Simulation summary

Formula, Space group, Case, expt., Method, Remark, Largest local spin magnetic moment μ_spin [μB]
Mg3Mn3Se4Te2, P3m1, +3% biaxial strain in the (0001) plane, -, DFT (LDA), not the ground state, 4.839
Cu2GeO4, Fddd, "biaxial ε∥ = +2%, (110) plane", "unstrained Cu2GeO4 (I41/amd): ordered moment = 0.89 μB (for Cu, 2 K, neutron powder diffraction)", AM05+U, -, 0.648
Ba2LaO6Ru, P-1, external pressure of 4 GPa, "Ba2LaO6Ru (P-1) at ambient pressure: ordered moment = 1.96 μB (powder, for Ru, neutron diffraction)", vdW-DF-cx, not the ground state, 1.847
F6MnTl, R-3, lattice parameters set to TlCoF6 values, -, PBEsol+U, doubtful: the result may owe much to the strain of another method's geometry, 2.929